Simulation summary

PbCaF6 (Fm-3m, #225) (under 8 GPa pressure) was studied in DFT (r2SCAN), where its mean atomic volume equals 18.0 Å^3/atom.
Within AM05, ordered In0.5Ga0.5P (P3m1, #156) is found to have a mean atomic volume of 22.8 Å^3/atom.
Within DFT (r2SCAN), Ge5S2Se2Te (R3m) (remark: doubtful: it relaxed to a cell whose proportions differ from the given one's by over 8%) is found to have a mean atomic volume of 23.5 Å^3/atom.
ordered ScSe0.5S0.5 (R-3m, #166) was studied in DFT (LDA), where its mean atomic volume equals 17.8 Å^3/atom.
Within hybrid DFT (HSE06), Ni3Ti2ZrSi3 (P3m1, #156) is found to have a mean atomic volume of 14.7 Å^3/atom.
Cu3V (P4/mmm, #123) was studied in DFT (PBEsol), where its mean atomic volume equals 11.7 Å^3/atom.
When unstrained WAlO4 (C2/m) is measured, the volume is 9.78 Å³/atom (diffraction). WAlO4 (Cmmm) (-3% uniaxial strain along [001]) was studied in rMS-RPBEl, where its mean atomic volume equals 10.0 Å^3/atom.
Within HSE03+SOC, BaRhAu2 (R-3m) is found to have a mean atomic volume of 25.3 Å^3/atom.
GaCuNb4C2 (P-6m2, #187) was studied in DFT (r2SCAN), where its mean atomic volume equals 14.2 Å^3/atom.
GaRu2Ti3 (P4/mmm, #123) was studied in DFT (PBEsol), where its mean atomic volume equals 14.5 Å^3/atom.
CaGeP2 (I-42d, #122) was studied in DFT (r2SCAN), where its mean atomic volume equals 23.1 Å^3/atom.
Within r2SCAN+D3(BJ), Sc3AsS2Se4 (Cm) (+1.5% uniaxial strain along [010]) is found to have a mean atomic volume of 22.9 Å^3/atom.
Within DFT (PBEsol), ordered Cd0.4Mg0.6S0.2Te0.8 (R3m, #160) is found to have a mean atomic volume of 31.6 Å^3/atom.
ScPt2Zn (I4/mmm) was studied in rev-vdW-DF2, where its mean atomic volume equals 15.7 Å^3/atom.
Within DFT (PBEsol), SnAgNa2 (F-43m, #216) is found to have a mean atomic volume of 21.7 Å^3/atom.
Within PET-OMAD-S+D3(BJ) (machine-learned potential), ordered In0.2Al0.8P0.6As0.4 (R3m, #160) (under 1.5 GPa pressure) is found to have a mean atomic volume of 21.4 Å^3/atom.
Within PET-OMat-S (machine-learned potential), SrS3 (P-42_1m, #113) is found to have a mean atomic volume of 22.9 Å^3/atom.
CoAl (P213) was studied in EAM (force field), where its mean atomic volume equals 14.0 Å^3/atom.
ZrCo2P2 (P-3m1) (+1% uniaxial strain along [11-20]) was studied in hybrid DFT (HSE06), where its mean atomic volume equals 13.7 Å^3/atom.
Within SCAN, TaCsF6 (Fm-3m, #225) is found to have a mean atomic volume of 29.2 Å^3/atom.
Within DFT (r2SCAN), ordered Cs0.5Rb0.5HBr2 (I422, #97) is found to have a mean atomic volume of 33.1 Å^3/atom.
TaCs2OCl5 (I4mm, #107) was studied in DFT (PBEsol), where its mean atomic volume equals 29.3 Å^3/atom.
cristobalite-type PNO (I2_12_12_1, #24) was studied in DFT (PBEsol), where its mean atomic volume equals 12.6 Å^3/atom.
Al3Ga2InP6 (P-4m2, #115) (under 1.5 GPa pressure) was studied in GFN1-xTB (tight binding), where its mean atomic volume equals 22.0 Å^3/atom.
Within hybrid DFT (HSE06), ZnBe3SeTe3 (Pm, #6) is found to have a mean atomic volume of 22.6 Å^3/atom.
Measurements on unstrained Fe (Im-3m) find a volume of 11.78 Å³/atom (diffraction). hcp Fe (P6_3/mmc, #194) ((11-20) in-plane biaxial strain of -0.75%) was studied in EAM (force field), where its mean atomic volume equals 12.3 Å^3/atom.
Within r2SCAN+SOC, AgLaBaS3 (Cmcm, #63) is found to have a mean atomic volume of 26.4 Å^3/atom.
ordered Mg0.25Cd0.5Hg0.25S0.5Se0.5 (Pm, #6) was studied in DFT (PBEsol), where its mean atomic volume equals 26.0 Å^3/atom.
BeCdHgTe3 (Cm) was studied in PET-OMAD-S+D3(BJ) (machine-learned potential), where its mean atomic volume equals 28.6 Å^3/atom.
Co2IrNb (P4/mmm, #123) ((110) in-plane biaxial strain of +1.6%) was studied in DFT (PBEsol), where its mean atomic volume equals 13.0 Å^3/atom.
TiNbGa2As2 (P4mm) was studied in DFT (r2SCAN), where its mean atomic volume equals 16.9 Å^3/atom.
Within DFT (LDA), InTlK2Cl8 (I-4, #82) (under 1 GPa pressure) is found to have a mean atomic volume of 26.1 Å^3/atom.